DFT results

Formula; Space group; Case; observed; Functional; Remark; Result
W2MoSi6; C222; -; -; PET-OMat-S+D3(BJ) (machine-learned potential); -; volume per atom 13.1 Å3/atom
In2Te5; Cmc21; -; In2Te5 (C2/c): volume 35.19 Å³/atom (diffraction); PET-OMat-S+D3(BJ) (machine-learned potential); -; volume per atom 33.6 Å3/atom
Li5NCl2; R-3m; O substituting for N, 1 in 4; -; r2SCAN meta-GGA; doubtful; "cell length c 28.65 angstrom; average nearest-neighbor distance at the 8-coordinate dopant site 2.103 angstrom; change in average atomic volume 0.103 %"
Ti4Fe8Sn3C; Pm-3m; -; -; PET-OMat-S (machine-learned potential); -; "G_VRH 76.82 GPa; isotropic Young's modulus in the Voigt–Reuss–Hill (VRH) scheme 203.1 GPa; highest Gamma-point phonon wavenumber of the calculated cell 337.3 cm-1; Poisson's ratio (Hill) 0.322; longitudinal sound velocity v_l (polycrystalline) 6.001 km/s; polycrystalline shear wave velocity 3.075 km/s"
SnSi5Ge6; Cm; -; -; mBJ; -; m_h* (harmonic average over directions) 0.182 m0
Ga2PSb; P3m1; (11-20) surface, 4.1 Å film; -; DFT (PBE); doubtful: it includes the strain energy of another functional's geometry; surface energy 0.36 J m-2
(100) MnFeCo surface; Fmm2; 6.8 Å thick film; -; DFT (PBE); -; "average DOS within approximately ±0.2 eV of the Fermi level 1.272 states/eV per atom; spin polarization near the Fermi level -2.53 %; maximum atom-resolved spin moment 3.867 Bohr magnetons"
(10-10) ZrOs2 surface; P63/mmc; 9.0 Å thick film; -; PET-OMat-S (machine-learned potential); -; surface energy 2.48 J m-2
ordered In0.75Ga0.25Se; Pm; sheet, 1L nanosheet; -; optB88-vdW; -; energy of cleavage 0.28 J m-2
In2GaAl3N6; Cm; Zr substituting for In (site 1 of 2), 1 in 6; -; DFT (PBEsol); -; energy of substitution -1.90 eV
Al2NP; R-3m; neutral vacant Al site, 28-atom supercell, referenced to the pure elements; -; DFT (PBE); doubtful: it includes the strain energy of another functional's geometry; E_form -1.46 eV
Ta2O5; Cmmm; Zr dopant on a Ta site, with 25% zirconium; -; HSEsol; doubtful; net μ_spin per cell 0.999 Bohr magnetons